Q: What does HSE06 give for Au2Ni3AgIn2 [C222, orthorhombic]?
A: The heat of formation is -0.03 eV atom⁻¹.

Q: What does PBEsol give for trigonal barium silicide [P-3m1, trigonal]?
A: The phonon-limited basal-plane resistivity at 300 K is 22.86 μΩ-cm, the c-axis electron-phonon resistivity at 300 K is 41.64 μΩ-cm, the electron-phonon coupling constant λ is 0.419 and the mean free path l_e of conduction electrons at 300 K is 7.849 nm.

Task: estimate the r²SCAN result for HfTi2SiC4 [P3m1, trigonal] (remark: doubtful).
Answer: lattice thermal conductivity parallel to c (300 K) 9.847 W/(m·K)

Q: What does mBEEF give for L21 YAu2In?
A: The electronic density of states near the Fermi level (within about 0.2 eV) is 0.393 states/eV per atom and the avg. Fermi velocity v_F is 8.858 10⁵ m/s.

Task: estimate the r²SCAN result for Sc3TiIn4 [I4/mmm, tetragonal].
Answer: heat of formation -0.50 eV atom⁻¹

Task: estimate the PET-OMat-S (machine-learned potential) result for W8AlB3 [P422, tetragonal].
Answer: heat of formation -0.12 eV atom⁻¹

Q: What does r2SCAN+D3(BJ) give for ThSe2Cl2 [C2/m, monoclinic] (biaxial ε_∥ = +3%, (001) plane)?
A: The maximum distance from Cl to its first-shell neighbors is 2.853 Å and the relative change in the (001) interplanar spacing is -2.292 %.

Task: estimate the DSH result for Ruddlesden-Popper distrontium titanate [I4/mmm, tetragonal] (under +0.75% shear between [001] and [110]).
Answer: calculated E_g 4.69 eV
In the lab, unstrained Sr2TiO4 (K2MgF4-type layered perovskite, I4/mmm) shows a band gap of 3.46 eV (powder, diffuse reflectance spectroscopy).